Simulation summary

Within DFT-LDA, a freestanding sheet of TaHfSe4 (space group P2/m) (thickness of 2 layers) is found to have a calculated band gap of 0.00 eV.

Al2BN3 (space group Amm2) was studied in HSE06@PBE, where its calculated band gap equals 3.78 eV.

Within hybrid DFT (HSE06), a (10-10)-cut slab of ZnTe (~7 Å thick) is found to have a calculated band gap of 2.67 eV.

Within DFT-LDA, the (100) surface of In3PAsSb (space group Imm2) (6.5 Å thin film) is found to have a calculated band gap of 0.00 eV.

Within WC, the (010) surface of Li5AlO4 (space group Pmmn) (12.8 Å film) is found to have a calculated band gap of 3.31 eV.

Within DFT (r2SCAN), the (110) surface of B2 ScRu (space group Pm-3m) (13.4 Å film) is found to have a calculated band gap of 0.00 eV.

A sheet of MoTe2 was studied in DFT (PBE), where its calculated band gap equals 0.00 eV.

The (11-20) surface of In2NAs (space group P3m1) (3.9 Å film) was studied in AM05, where its calculated band gap equals 1.57 eV.

When AlCuS2 (I-42d) is measured, the band gap is 3.46 eV (chalcopyrite). Within hybrid DFT (HSE06), chalcopyrite AlCuS2 (space group I-42d) is found to have a calculated band gap of 3.00 eV.

Within DFT-LDA, the (110) surface of WMoGe2Si2 (space group P4mm) (9.3 Å film) is found to have a calculated band gap of 0.00 eV.

The (001) surface of γ-SnF2 (12.4 Å thin film) was studied in MS2, where its calculated band gap equals 3.47 eV.

As measured, WSSe (P3m1) has an optical gap of 1.84 eV (film, 1 layer, photoluminescence band centre). A freestanding sheet of 2H-WSSe (number of layers: 1) was studied in LDA (VWN), where its calculated band gap equals 1.77 eV.

In experiments on bulk Sn4Pt (orthorhombic Sn4Pt type, Ccce), the band gap is 0 eV (metallic, no gap). The (001) surface of Sn4Pt (space group Ccce) (6.4 Å thin film) was studied in DFT (PBE), where its calculated band gap equals 0.00 eV.

Within DFT (PBE), the (11-20) surface of SnGe2S3 (space group P3m1) (7.7 Å thin film) is found to have a calculated band gap of 0.90 eV.

A (110) film of AlCu (about 14 Å thick, with In for the outermost Al) was studied in DFT-LDA, where its calculated band gap equals 0.00 eV.

Within DFT-LDA, SiGe3C2O2S2 (space group P1) is found to have a calculated band gap of 1.71 eV.

BiPt2La2Sb (space group P-4m2) was studied in PBEsol0, where its calculated band gap equals 1.13 eV.

Within hybrid DFT (HSE06), a sheet of Nb4Te3SSe4 (remark: doubtful: the step to a band edge, which was taken from another method's bands, may not hold here) is found to have a calculated band gap of 0.00 eV.

Within PBE+rVV10L, a (010)-cut slab of AlIn2ScN4 (about 8 Å thick, orientation given in the ordered crystal's axes, with antimony in place of the outermost nitrogen) is found to have a calculated band gap of 0.91 eV.

Experiment gives bulk WPbO4 (scheelite, I41/a) a band gap of 3.9 eV. Within WC, the (001) surface of stolzite (WPbO4) (11.9 Å thin film) is found to have a calculated band gap of 2.93 eV.

Within HSE06@PBE, the (11-20) surface of SnPbSeTe (space group R3m) (8.9 Å thin film) is found to have a calculated band gap of 1.25 eV.

Within revPBE, a freestanding sheet of TaSTe (space group R3m) (thickness of 3 layers) is found to have a calculated band gap of 0.00 eV.

Within DFT (PBEsol), the (110) surface of SnZrS4 (space group Imma) (5.1 Å thin film) is found to have a calculated band gap of 0.88 eV.

The (10-10) surface of SnPb2SeTe2 (space group P-3m1) (3.9 Å thin film) was studied in DFT-LDA, where its calculated band gap equals 0.00 eV.

Measurements on bulk GaAs (phase not stated) find a band gap of 1.4 eV (cesiated surface). Within GLLB-SC, the (10-10) surface of wurtzite GaAs (10.6 Å thin film) is found to have a calculated band gap of 1.53 eV.

Experiment gives Al2O3 (C2/m) a band gap of 7.4 eV (θ). Within DFT (PBEsol), theta-Al2O3 (space group C2/m) is found to have a calculated band gap of 4.45 eV.

When bulk ScB2 (P6/mmm) is measured, the band gap is 0 eV (a metal, no gap). The (11-20) surface of AlB2-type ScB2 (space group P6/mmm) (7.8 Å thin film) was studied in MS2, where its calculated band gap equals 0.00 eV.

Within hybrid DFT (HSE06), the (010) surface of Ge5SSeTe3 (space group Cm) (6.2 Å thin film) is found to have a calculated band gap of 1.12 eV.

Within DFT-LDA, CdHg3SeTe3 (space group R3m) is found to have a calculated band gap of 0.00 eV.

Measurements on NbLiO3 (R3c) find a band gap of 4.0 eV (approximate). Within DFT (PBEsol), ilmenite NbLiO3 is found to have a calculated band gap of 3.95 eV.

Pb2Ag3Y3Si (space group P-62m) was studied in LDA (VWN), where its calculated band gap equals 0.00 eV.

In the lab, bulk Si (crystalline, Fd-3m) shows a band gap of 1.1 eV. The (10-10) surface of Si-XII (hydrogen-terminated film, 6.1 Å thick) was studied in hybrid DFT (HSE06), where its calculated band gap equals 2.18 eV.